Computed values

Al2Pd4Co (Pnma); DFT-PBE; a: 5.345 Å; lattice constant b: 4.062 Å; unit-cell edge length c: 18.38 Å
NiCu2Zn (P4/mmm); DFT-PBEsol; a: 3.538 Å; unit-cell edge length c: 3.641 Å; ρ: 9.150 g/cm³; average nearest-neighbor distance: 2.502 Å; vs lab value: a = 3.635, c = 3.635 Å (diffraction)
MoSSe (P3m1), (0001) biaxial strain, ε = -1.5%; PBE+D3(BJ); a: 3.161 Å; unit-cell edge length c: 24.93 Å; ρ: 6.372 g/cm³; average nearest-neighbor distance: 2.444 Å; shortest center-to-vertex distance in the Se coordination polyhedron: 2.506 Å; longest center-to-vertex distance in the Se coordination polyhedron: 2.513 Å; vs lab value: MoSSe (P3m1): a = 3.25 Å (film, 1 layer, 13 K, STM height profile)
AlGa6Sb7 (Imm2); DFT-r2SCAN; a: 4.347 Å; lattice constant b: 30.40 Å; unit-cell edge length c: 6.134 Å; ρ: 5.316 g/cm³; average nearest-neighbor distance: 2.656 Å; shortest center-to-vertex distance in the Al coordination polyhedron: 2.667 Å
MnCdTe2 (Cmmm), (100) biaxial strain, ε = +1%; DFT-PBE; a: 8.510 Å; lattice constant b: 12.08 Å; unit-cell edge length c: 4.159 Å; ρ: 6.564 g/cm³; average nearest-neighbor distance: 2.975 Å; shortest center-to-vertex distance in the Mn coordination polyhedron: 2.974 Å
CdAg2 (I4/mmm); DFT-PBEsol; a: 3.386 Å; unit-cell edge length c: 9.248 Å; ρ: 10.28 g/cm³; average nearest-neighbor distance: 2.838 Å; shortest center-to-vertex distance in the Cd coordination polyhedron: 2.857 Å; longest center-to-vertex distance in the Cd coordination polyhedron: 3.386 Å
Ti2SeS (Imm2); DFT-PBE; a: 3.345 Å; lattice constant b: 6.626 Å; unit-cell edge length c: 5.797 Å; ρ: 5.344 g/cm³; average nearest-neighbor distance: 2.527 Å; shortest center-to-vertex distance in the Ti coordination polyhedron: 2.523 Å
Au2AgN (P4/mmm); DFT-PBEsol; a: 4.186 Å; unit-cell edge length c: 4.331 Å; ρ: 11.29 g/cm³; average nearest-neighbor distance: 2.111 Å
Ti2PbBaO6 (Pmm2); DFT-PBEsol; a: 3.935 Å; lattice constant b: 7.856 Å; unit-cell edge length c: 4.090 Å; ρ: 7.043 g/cm³; average nearest-neighbor distance: 2.043 Å; shortest center-to-vertex distance in the Pb coordination polyhedron: 2.515 Å
ordered AlP0.5As0.5 (Cc); DFT-PBEsol; a: 13.65 Å; lattice constant b: 7.884 Å; unit-cell edge length c: 6.825 Å; ρ: 3.066 g/cm³; average nearest-neighbor distance: 2.392 Å; ∠(a, c) of the conventional cell: 109.5 °
TlInSSe (P4/mmm), at 1 GPa; DFT-PBE; a: 4.138 Å; unit-cell edge length c: 5.807 Å; ρ: 7.183 g/cm³; average nearest-neighbor distance: 2.904 Å; shortest center-to-vertex distance in the Tl coordination polyhedron: 2.904 Å; longest center-to-vertex distance in the Tl coordination polyhedron: 2.926 Å
NbAsO5 (niobium oxide arsenate) (P4/nmm), uniaxial strain ∥ [110]: -1%; DFT-PBE; a: 6.746 Å; unit-cell edge length c: 4.168 Å; ρ: 4.340 g/cm³; average nearest-neighbor distance: 1.722 Å; shortest center-to-vertex distance in the O coordination polyhedron: 1.702 Å; longest center-to-vertex distance in the O coordination polyhedron: 1.774 Å
TiVO4 (Pc), +3% biaxial strain in the (010) plane; DFT-PBEsol; a: 5.577 Å; lattice constant b: 4.411 Å; unit-cell edge length c: 5.561 Å; ρ: 4.367 g/cm³; average nearest-neighbor distance: 1.844 Å; shortest center-to-vertex distance in the Ti coordination polyhedron: 1.832 Å
NiFe3YC (P6/mmm); DFT-PBE; a: 5.034 Å; unit-cell edge length c: 6.768 Å
Cr11KO17 (R3m); PBE+U; a: 5.960 Å; unit-cell edge length c: 36.53 Å
PTaO4 (Cmmm); DFT-PBEsol; a: 6.482 Å; lattice constant b: 6.554 Å; unit-cell edge length c: 2.668 Å; ρ: 8.085 g/cm³; average nearest-neighbor distance: 1.765 Å; shortest center-to-vertex distance in the O coordination polyhedron: 1.658 Å
ZrSnSe4 (P-4m2); DFT-PBE; a: 4.638 Å; unit-cell edge length c: 7.208 Å; ρ: 5.632 g/cm³; average nearest-neighbor distance: 2.686 Å; shortest center-to-vertex distance in the Sn coordination polyhedron: 2.736 Å; longest center-to-vertex distance in the Sn coordination polyhedron: 2.736 Å
GeSi2N4 (P21/m); DFT-PBEsol; a: 7.742 Å; lattice constant b: 2.965 Å; unit-cell edge length c: 7.772 Å; ρ: 3.959 g/cm³; average nearest-neighbor distance: 1.749 Å; ∠(a, c) of the conventional cell: 119.6 °
VTa3O10 (Pm), (001) biaxial strain, ε = +1.2%; DFT (LDA); a: 3.894 Å; lattice constant b: 3.798 Å; unit-cell edge length c: 12.47 Å; ρ: 6.786 g/cm³; average nearest-neighbor distance: 1.836 Å; shortest center-to-vertex distance in the Ta coordination polyhedron: 1.832 Å
ordered Hf0.4Ti0.6N (C2/m), uniaxial strain ∥ [001]: +2.25%; DFT-r2SCAN; a: 10.25 Å; lattice constant b: 3.075 Å; unit-cell edge length c: 7.719 Å; ρ: 8.980 g/cm³; average nearest-neighbor distance: 2.123 Å; shortest center-to-vertex distance in the Hf coordination polyhedron: 2.142 Å
Ni11Ge2Se4 (P4mm), (001) biaxial strain, ε = +1.2%; rev-vdW-DF2; a: 3.645 Å; unit-cell edge length c: 17.94 Å; ρ: 7.712 g/cm³; average nearest-neighbor distance: 2.389 Å; shortest center-to-vertex distance in the Ni coordination polyhedron: 2.288 Å; longest center-to-vertex distance in the Ni coordination polyhedron: 2.619 Å
kesterite CZTSe, (001) biaxial strain, ε = -0.75%; DFT-r2SCAN; a: 5.657 Å; unit-cell edge length c: 11.49 Å; ρ: 5.664 g/cm³; average nearest-neighbor distance: 2.436 Å; shortest center-to-vertex distance in the Sn coordination polyhedron: 2.580 Å; longest center-to-vertex distance in the Sn coordination polyhedron: 2.580 Å; vs lab value: unstrained Cu2ZnSnSe4 (I-4): a = 5.69 Å (polycrystal, X-ray diffraction); unstrained Cu2ZnSnSe4 (tetragonal, I-4): density = 5.689 g/cm³
zinc-blende InSb (F-43m), -2% biaxial strain in the (111) plane; DFT-PBE; a: 6.574 Å; ρ: 5.535 g/cm³; average nearest-neighbor distance: 2.840 Å; shortest center-to-vertex distance in the Sb coordination polyhedron: 2.840 Å; longest center-to-vertex distance in the Sb coordination polyhedron: 2.867 Å; relative change in the (111) interplanar spacing: 1.156 %; vs lab value: unstrained InSb (F-43m): a = 6.479 Å (298 K), density = 5.775 g/cm³ (298 K)
silver iodide-IV; PBE+D3(BJ); a: 4.391 Å; unit-cell edge length c: 6.256 Å; ρ: 6.463 g/cm³; average nearest-neighbor distance: 2.893 Å; shortest center-to-vertex distance in the I coordination polyhedron: 2.893 Å; longest center-to-vertex distance in the I coordination polyhedron: 2.893 Å; vs lab value: AgI (B4, P63mc): density = 5.709 g/cm³